Calculated properties

ZrSSe, isolated sheet, biaxial strain ε∥ = -0.8%; vdW-DF-C09 (remark: doubtful); electron affinity χ: 5.2 eV
Ba2ZrSnO6 (P4/mmm, #123); PBE; effective mass of electrons: 0.39 m0
Ca3LaSi8 (P-4m2, #115); optB88-vdW; heat of formation: -0.4 eV/atom
In2Ga3AlAs6 (P3m1, #156); PBEsol; heat of formation: -0.3 eV/atom
AuIn2 (R3m), -0.75% uniaxial strain along [0001]; PBE; cell volume per atom: 25 Å^3/atom [observed: unstrained AuIn2 (Fm-3m): volume = 22.91 Å³/atom (diffraction)]
Sn2ZnO3, isolated sheet; HSE03; calculated band-gap energy: 3.0 eV
LiScF4 (lithium scandium tetrafluoride) (R-3m, #166); PBE; heat of formation: -3.5 eV/atom
ordered Al0.5In1.5O3 (R3, #146); rev-vdW-DF2; calculated band-gap energy: 1.7 eV
SnMgO2, isolated sheet, +1.5% uniaxial strain along the shortest lattice vector; r²SCAN (remark: doubtful); ionization potential (IP): 3.7 eV
ordered AgCuSe0.5Te0.5 (P4mm, #99), at the lattice parameters of Na2Cu2SeTe; WC; mean density of states in a window of roughly ±0.2 eV centred on EF: 0.145 states/eV per atom
SnGe (P3m1), -1.2% uniaxial strain along [0001]; PBE+rVV10L; mean density of states in a window of roughly ±0.2 eV centred on EF: 0.110 states/eV per atom
Au2CuInSn (P3m1, #156), (11-20) biaxial strain, ε = -4.5%; r²SCAN; calculated band-gap energy: 0.0 eV
cubic perovskite strontium titanate, optimization started from an orthorhombic Pmmm cell; rigid-ion Morse (force field); cell volume per atom: 12 Å^3/atom [observed: volume = 11.85 Å³/atom (diffraction)]
hexagonal tungsten mononitride (P-6m2, #187); LDA; minimum optical phonon frequency ω_min at the Γ point (imaginary modes negative): 502.9 1/cm
ordered AgCl0.6I0.4 (Immm, #71), (001) biaxial strain, ε = +3%; PBE; effective mass of electrons: 0.21 m0
InAl2As2Sb (P3m1, #156); PET-OMAD-S (machine-learned potential); cell volume per atom: 26 Å^3/atom
ordered Si2.5Ge0.5C2 (Imm2, #44); PET-OMat-S (machine-learned potential); cell volume per atom: 12 Å^3/atom
MgSiO3 (magnesium metasilicate) (Cm, #8); MACE-MPA-0 (machine-learned potential) (remark: without LO-TO splitting); maximum zone-center phonon frequency (no LO-TO splitting): 985 1/cm [observed: MgSiO3 (R-3): highest zone-centre phonon = 802 cm⁻¹ (powder, 293 K, Raman spectroscopy)]
ordered Na0.5Li0.5S (P63/mmc, #194), (0001) biaxial strain, ε = +3%; GW (G₀W₀@PBE); calculated direct band gap: 2.769 eV
PbSnSTe (R3m), -1.2% biaxial strain in the (11-20) plane; revPBE; cell volume per atom: 31 Å^3/atom
PbTiO3 (Pm-3m), on the lattice of PbHfO3; PBEsol (remark: doubtful); orientationally averaged effective hole mass (harmonic average): 1.715 m0
CaCu5-type LaCo5 (P6/mmm); vdW-DF2; mean density of states in a window of roughly ±0.2 eV centred on EF: 1.781 states/eV per atom; electron spin polarization in an energy window around EF: -81.87 %; largest local magnetic moment (spin contribution): 1.524 μ_B [observed: ordered moment = 1.76 μB (for Co, 293 K, time-of-flight neutron powder diffraction)]
NaSbO3 (P4/mbm); BLYP (remark: doubtful: it includes the strain energy of another functional's geometry); energy relative to the Pnma phase: 29.24 meV per atom
NaCl-type hafnium carbide, at p = 3 GPa; PBEsol; B0: 268 GPa [observed: HfC (Fm-3m) at ambient pressure: bulk modulus = 241 GPa (298 K)]